DFT results

Q: What does DFT (PBEsol) give for zinc-blende AlP (space group F-43m) (remark: without LO-TO splitting)?
A: The maximum zone-center phonon frequency (no LO-TO splitting) is 436 cm^-1.
Measurements on it find a zone-centre TO phonon of 54.5 meV, or 440 cm⁻¹ (zincblende).

Task: estimate the DFT (PBEsol) result for B2 RuAl (at 6 GPa).
Answer: bulk modulus 246 GPa
Measurements on RuAl (Pm-3m) at ambient pressure find a bulk modulus of 208 GPa (polycrystal, experimental column of Table 8).

Q: What does DFT (PBEsol) give for Mg3S2 (space group R32)?
A: The V/N is 20.6 A^3/atom.

Task: estimate the PET-OMAD-S (machine-learned potential) result for BeZn3Te4 (space group P-43m).
Answer: V/N 26.5 A^3/atom

Q: What does WC give for CdTe (+0.5% biaxial strain in the (001) plane)?
A: The conduction-band effective mass is 0.05 mₑ.
When unstrained CdTe (zincblende, F-43m) is measured, the electron mass is 0.1 m_e.

Q: What does DFT-LDA give for CuCd (space group P4/mmm) (on the lattice of PdCd) (remark: doubtful)?
A: The mean Fermi velocity ⟨vF⟩ is 13.97 10⁵ m/s.

Task: estimate the PBEsol on HSE06 bands+SOC result for B3 BeTe.
Answer: isotropic average of the electron mobility at T = 300 K 447.8 cm2/V·s and p-type carrier mobility at 300 K (orientational average) 611.7 cm2/V·s
Experiment gives BeTe (F-43m) a hole mobility of 20 cm²/(V s) (zincblende, 298 K).

Task: estimate the HSE06 hybrid DFT result for ZnO (space group F-43m) (+2.25% biaxial strain in the (001) plane, other dimensions held).
Answer: calculated direct gap Eg,dir 2.256 eV
In experiments on unstrained ZnO (zinc blende, F-43m), the band gap is 3.27 eV.

Q: What does DFT (PBEsol) give for Cs4ClF3 (space group Pm-3m)?
A: The hole effective mass mh* harmonically averaged over directions is 1.779 mₑ, the VRH shear modulus G is 8.95 GPa, the Young's modulus (Voigt–Reuss–Hill average) is 23.37 GPa, the ω_max(Γ) of the simulation cell is 187.1 cm^-1, the Voigt-Reuss-Hill Poisson ratio ν_VRH is 0.306 and the polycrystalline P-wave velocity is 2.780 km s⁻¹.

Q: What does r2SCAN meta-GGA give for Mg3ZnO4 (space group P4/mmm) (-0.8% biaxial strain in the (001) plane)?
A: The V/N is 9.3 A^3/atom.

Q: What does DFT (PBEsol) give for WSTe (space group F-43m) (on the lattice of ReSTe)?
A: The mean nearest-neighbor separation is 2.503 angstrom and the average W-site bond length (3 nearest neighbors) is 2.361 angstrom.

Task: estimate the DFT (PBE) result for SnSi5 (space group I-4m2).
Answer: hole effective mass mh* harmonically averaged over directions 0.180 mₑ, VRH shear modulus G 50.62 GPa, Young's modulus (Voigt–Reuss–Hill average) 124.2 GPa, elastic stiffness c11 149.8 GPa and elastic stiffness c12 28.37 GPa

Q: What does AM05 give for zinc-blende ZnSe (space group F-43m)?
A: The conduction-band effective mass is 0.10 mₑ.
Experiment gives ZnSe (F-43m) an electron mass of 0.17 m_e.

Task: estimate the HSE06 hybrid DFT result for half-Heusler ScNiSb.
Answer: calculated bandgap energy 0.41 eV
When it is measured, the band gap is 0.38 eV (Arrhenius fit of resistivity).

Q: What does r2SCAN meta-GGA give for VMoC (space group I-4m2)?
A: The ΔEf is -0.26 eV atom⁻¹.

Task: estimate the DFT (PBE) result for PdIn (space group Pm-3m).
Answer: mean density of states in a window of roughly ±0.2 eV centred on EF 0.341 states/eV per atom and mean Fermi velocity ⟨vF⟩ 10.48 10⁵ m/s

Q: What does TPSS give for GaAlPSb (space group Pmm2)?
A: The polycrystalline P-wave velocity is 5.177 km s⁻¹, the speed of sound (shear waves, polycrystal) is 2.980 km s⁻¹ and the Debye temperature (elastic) is 337.6 K.

Q: What does PET-OMAD-S (machine-learned potential) give for Mg2SiGeO6 (space group R3)?
A: The speed of sound (shear waves, polycrystal) is 4.959 km s⁻¹ and the Debye temperature (elastic) is 779.5 K.

Task: estimate the DFT (PBE) result for AlB2-type ZrB2 (-0.8% biaxial strain in the (11-20) plane).
Answer: lowest Γ-point phonon frequency excluding acoustic modes (imaginary reported as negative) 453.1 cm^-1

Task: estimate the DFT (PBEsol) result for 3C-SiC (space group F-43m) (+2% uniaxial strain along [001], other dimensions held).
Answer: conduction-band effective mass 0.29 mₑ
Experiment gives unstrained SiC (zincblende, F-43m) an electron mass of 0.31 m_e.

Q: What does r2SCAN meta-GGA give for Ag2CuAl (space group P3m1)?
A: The mean ρ0 × λ over crystal directions is 10.52 10⁻¹⁶ Ω m², the ab-plane ρ × λ is 9.688 10⁻¹⁶ Ω m², the c-axis resistivity–mean free path product is 12.69 10⁻¹⁶ Ω m², the Voigt-Reuss-Hill Poisson ratio ν_VRH is 0.357, the polycrystalline P-wave velocity is 4.411 km s⁻¹ and the speed of sound (shear waves, polycrystal) is 2.078 km s⁻¹.

Q: What does DFT (PBEsol) give for MgAl2Se4 spinel?
A: The elastic stiffness c44 is 43.80 GPa, the Voigt-Reuss-Hill Poisson ratio ν_VRH is 0.321, the polycrystalline P-wave velocity is 4.967 km s⁻¹, the speed of sound (shear waves, polycrystal) is 2.549 km s⁻¹ and the Debye temperature (elastic) is 302.9 K.

Q: What does DFT (PBEsol) give for TiCu (space group Pmma)?
A: The volumetric mass density is 6.769 g/cm³, the mean nearest-neighbor separation is 2.607 angstrom, the unit cell dimension a is 4.381 angstrom, the b-axis length is 2.647 angstrom, the unit cell dimension c is 4.714 angstrom and the average Ti-site bond length (12 nearest neighbors) is 2.697 angstrom.
Experimentally, TiCu (amorphous) has a density of 6.25 g/cm³.

Task: estimate the DFT (PBEsol) result for SrCd2P2 (space group P-3m1).
Answer: ΔEf -0.61 eV atom⁻¹

Q: What does HSE06 hybrid DFT give for Na2PtH4 (space group I4/mmm) (+1% biaxial strain in the (001) plane)?
A: The calculated direct gap Eg,dir is 3.265 eV.

Q: What does DFT (PBEsol) give for BaSi (space group Cmcm)?
A: The bulk modulus is 36 GPa.

Task: estimate the PBE+D3(BJ) result for AuIn2 (space group Fm-3m) (-0.8% biaxial strain in the (001) plane).
Answer: calculated bandgap energy 0.00 eV
In experiments on unstrained AuIn2 (Fm-3m), the band gap is 0 eV (a metal, no gap).

Q: What does optB86b-vdW give for Ni3AgIn2 (space group P-6m2)?
A: The ΔEf is -0.04 eV atom⁻¹.

Q: What does DFT (PBEsol) give for chalcopyrite LiGaTe2 (space group I-42d) (at 0.5 GPa) (remark: without LO-TO splitting)?
A: The maximum zone-center phonon frequency (no LO-TO splitting) is 333 cm^-1.
When LiGaTe2 (I-42d) at ambient pressure is measured, the highest zone-centre phonon is 340 cm⁻¹ (Raman and infrared spectra).

Q: What does DFT (PBE) give for zinc-blende GaP (space group F-43m)?
A: The V/N is 20.9 A^3/atom.
As measured, GaP (F-43m) has a volume of 20.24 Å³/atom (diffraction).

Q: What does DFT (PBEsol) give for HfNbSi2 (space group P4/mmm)?
A: The bulk modulus is 141 GPa.

Q: What does r2SCAN meta-GGA give for Pt2GeSi (space group P4/mmm) (remark: doubtful: the cell is unstable against strain in DFT)?
A: The elastic stiffness c11 is 184.8 GPa, the elastic stiffness c12 is 149.4 GPa, the elastic stiffness c13 is 123.0 GPa, the elastic stiffness c33 is 134.9 GPa and the elastic stiffness c44 is -41.57 GPa.